| compound | symmetry | functional | volume [Å³/atom] | observed |
|---|---|---|---|---|
| C15 NbCr2 | - | r2SCAN+D4 | 13.7 | volume 14.13 Å³/atom (diffraction) |
| Ce3Al | P63/mmc | DFT (LDA) | 23.6 | volume 29.27 Å³/atom (diffraction) |
| rutile-type NiF2 | - | HSEsol | 10.8 | volume 11.11 Å³/atom (diffraction) |
| Ti2Ag | No. 139 | DFT (LDA) | 16.0 | - |
| antifluorite Na2S | Fm-3m | r2SCAN+D3 | 22.4 | volume 23.39 Å³/atom (diffraction) |
| Ba2BiFeS5 | Pnma | r2SCANh | 27.2 | volume 26.52 Å³/atom (293 K, diffraction) |
| Nb2CAs MAX phase | - | B3LYP | 14.7 | - |
| ErPt2 | Fd-3m | PET-OMat (a learned potential that was trained on PBE), at its own relaxed structure and not DFT's | 18.7 | volume 18.11 Å³/atom (diffraction) |
| RbBiGeS4 | No. 14 | revPBE+D3 | 26.4 | volume 27.41 Å³/atom (153 K, diffraction) |
| Hf3Ge2 | No. 127 | SCAN | 18.3 | - |
| wurtzite ZnO | P63mc | rVV10 | 12.4 | volume 11.80 Å³/atom (diffraction) |
| rock-salt GdAs | - | DFT (LDA) | 23.7 | volume 25.08 Å³/atom (diffraction) |
| cubic Nb3Sn | - | LAK | 19.5 | volume 18.33 Å³/atom (diffraction) |
| CdI2-type VCl2 | No. 164 | DFT-PBEsol | 21.5 | - |
| Zr5Ge3 | No. 193 | HSE06+D3 | 18.8 | - |
| Sr3Cr2O8 | No. 166 | r2SCAN+U | 13.8 | volume 13.89 Å³/atom (diffraction) |